{"formula": "CsH2I", "sg": "Pmmn", "xc": "WC", "mean atomic volume [Å³ per atom]": 29.9}
{"formula": "orthorhombic CaLaPdAu", "sg": "Amm2", "xc": "r2SCAN", "mean atomic volume [Å³ per atom]": 25.5}
{"formula": "triclinic Cr4In", "sg": "P-1", "xc": "MACE-MPA-0 (machine-learned potential)", "mean atomic volume [Å³ per atom]": 13.7}
{"formula": "hexagonal IrSi2", "sg": "P-62m", "xc": "HSE06", "mean atomic volume [Å³ per atom]": 13.6}
{"formula": "ScAlN2", "sg": "P4/mmm", "case": "at 4.5 GPa", "xc": "LDA", "mean atomic volume [Å³ per atom]": 9.5}
{"formula": "hexagonal CaAg2Ga3", "sg": "P6/mmm", "xc": "TM", "mean atomic volume [Å³ per atom]": 18.7}
{"formula": "orthorhombic SnGe3C4", "sg": "Amm2", "xc": "SevenNet-l3i5 (machine-learned potential)", "mean atomic volume [Å³ per atom]": 13.7}
{"formula": "InGaAlSb3", "sg": "P3m1", "xc": "PBEsol", "mean atomic volume [Å³ per atom]": 30.7}
{"formula": "rhombohedral OsGaCl6", "sg": "R-3m", "xc": "PBEsol", "remark": "not the ground state; doubtful: two programs disagree under PBEsol", "mean atomic volume [Å³ per atom]": 33.8}
{"formula": "rhombohedral VMo2N3", "sg": "R32", "xc": "PET-OMAD-S (machine-learned potential)", "mean atomic volume [Å³ per atom]": 9.4}
{"formula": "rhombohedral PdPtH6", "sg": "R-3", "case": "+1.6% biaxial strain in the (10-10) plane", "xc": "HSE06", "mean atomic volume [Å³ per atom]": 8.9}
{"formula": "scheelite-type calcium molybdate", "xc": "vdW-DF3-opt2", "mean atomic volume [Å³ per atom]": 12.9, "measured": "volume 12.98 Å³/atom (diffraction)"}
{"formula": "hexagonal CaNiCuSi", "sg": "P63mc", "xc": "PET-OMat-S (machine-learned potential)", "mean atomic volume [Å³ per atom]": 17.4}
{"formula": "MgMoO4", "sg": "P21/c", "xc": "LDA", "mean atomic volume [Å³ per atom]": 26.4, "measured": "MgMoO4 (C2/m): volume 13.23 Å³/atom (293 K, diffraction)"}
{"formula": "cubic Sr2AlFeO6", "sg": "Fm-3m", "xc": "HSE06", "remark": "not the ground state", "mean atomic volume [Å³ per atom]": 10.7}
{"formula": "2H-zinc selenide", "xc": "TPSS", "mean atomic volume [Å³ per atom]": 23.1, "measured": "volume 22.39 Å³/atom (diffraction)"}